Calculations on In2PAs (I-42d) (+1.5% uniaxial strain along [001]) with DFT (LDA) yield a strain energy of 1.004 meV/atom and an applied uniaxial stress (σ > 0 for tension) of 0.828 GPa.
Calculations on ScCu2InO4 (C2/m, monoclinic) with DFT-PBEsol (remark: doubtful) yield a mean high-frequency relative permittivity of 5.712 and a directionally averaged long-wavelength refractive index of 2.390.
With GFN1-xTB (tight binding), we obtain for W4Se7Te (Cm, monoclinic) (+2.4% biaxial strain in the (100) plane) an average volume per atom of 19.7 Å³ per atom.
With MACE-MPA-0 (machine-learned potential), we obtain for HfTiSi4 (Amm2, orthorhombic) (-3.6% biaxial strain in the (010) plane, other dimensions held) a strain energy of 49.12 meV/atom and a mean in-plane stress (negative in compression) of -15.29 GPa.
With DFT (LDA), we obtain for Mo4SSeTe6 (P3m1) (remark: doubtful: it includes the strain energy of another functional's geometry) a formation energy from the elements of -0.41 eV per atom.
With Stillinger-Weber (force field), we obtain for zinc sulfide (ZnS) (P6_3mc, hexagonal) (+2% biaxial strain in the (0001) plane) an average volume per atom of 20.1 Å³ per atom. Experiment gives unstrained ZnS (16-layer polytype, P63mc) a volume of 19.78 Å³/atom (diffraction).
With DFT-PBEsol, we obtain for CoFeNi6 (Cmmm, orthorhombic) an average volume per atom of 10.5 Å³ per atom.
Calculations on Hf3Zr2Se10 (P-3m1, trigonal) with PBE+D3(BJ) yield a formation energy from the elements of -1.33 eV per atom.
With DFT-PBEsol, we obtain for Ti4Pt3NiGe4 (R3m, rhombohedral) (+3% biaxial strain in the (0001) plane, other dimensions held) a harmonic mean of the directional hole effective masses of 0.701 mₑ, a strain energy of 32.47 meV/atom and a mean in-plane stress (negative in compression) of 9.925 GPa.
With DFT-PBE, we obtain for LaSbO3 (P2_1/m, monoclinic) a D_calc of 6.208 g/cm3, a mean nearest-neighbour distance of 2.123 angstrom, a lattice parameter a of 4.219 angstrom, a b lattice parameter of 5.525 angstrom, a unit-cell parameter c of 7.149 angstrom and a conventional unit cell angle β of 97.76 degrees.
With DFT (LDA), we obtain for In4PAs3 (Pc, monoclinic) a D_calc of 5.594 g/cm3, a mean nearest-neighbour distance of 2.562 angstrom, a lattice parameter a of 7.303 angstrom, a b lattice parameter of 8.446 angstrom, a unit-cell parameter c of 7.295 angstrom and a conventional unit cell angle β of 109.4 degrees.
Calculations on RuCoNiSi6 (P3m1) with DFT-PBE (remark: doubtful: it includes the strain energy of another functional's geometry) yield a formation energy from the elements of -0.36 eV per atom.
Calculations on Eu6Os7Ga16 (Fm-3m, cubic) with PBE+U yield a magnetization M of 1.47 Bohr magnetons per atom.
With DFT-PBE, we obtain for SrZrFe4 (F-43m, cubic) (spins ferromagnetic) a formation energy from the elements of 0.25 eV per atom.
With DFT-PBE, we obtain for RuCoAl2 (P4mm, tetragonal) a D_calc of 6.990 g/cm3, a mean nearest-neighbour distance of 2.535 angstrom, a lattice parameter a of 2.944 angstrom, a unit-cell parameter c of 17.60 angstrom and an average of the 14 shortest interatomic distances from the Co site of 2.692 angstrom.
With HSE06@PBE, we obtain for RbCs4F3Br2 (P4/mmm) a calculated electronic band gap of 5.17 eV.
Calculations on wurtzite SiGe (P63mc) (+1% biaxial strain in the (0001) plane) with GFN1-xTB (tight binding) yield an average volume per atom of 23.5 Å³ per atom.
With HSE06@PBE, we obtain for Ba3BPO7 (P6_3mc, hexagonal) a calculated electronic band gap of 5.11 eV.
With SevenNet-0 (machine-learned potential), we obtain for Ge3Si5 (Pmm2) (+4.5% biaxial strain in the (001) plane) a lowest zone-centre optic mode frequency (negative when imaginary) of 93.13 1/cm.
Calculations on FeCoNi2 (R-3m, rhombohedral) with SevenNet-l3i5 (machine-learned potential) yield a bulk elastic modulus of 124 GPa.
With EAM (force field), we obtain for platinum (Pt) (at 4.5 GPa) an average volume per atom of 14.8 Å³ per atom. Experiment gives Pt (Fm-3m) at ambient pressure a volume of 15.08 Å³/atom (diffraction).
Calculations on Ni2Cu3 (C2/m, monoclinic) (+1.5% biaxial strain in the (100) plane) with EAM (force field) yield an average volume per atom of 11.8 Å³ per atom.
With SCAN, we obtain for V12AlSn3 (Pmmm) (remark: doubtful) a near-Fermi-level density of states (DOS, window half-width ≈ 0.4 eV) of 1.154 states/eV per atom.
With EAM (force field), we obtain for TiMo (Cmmm, orthorhombic) (remark: doubtful: it relaxed to a cell whose proportions differ from the given one's by over 8%; without LO-TO splitting) a top zone-centre optical mode of 294 1/cm.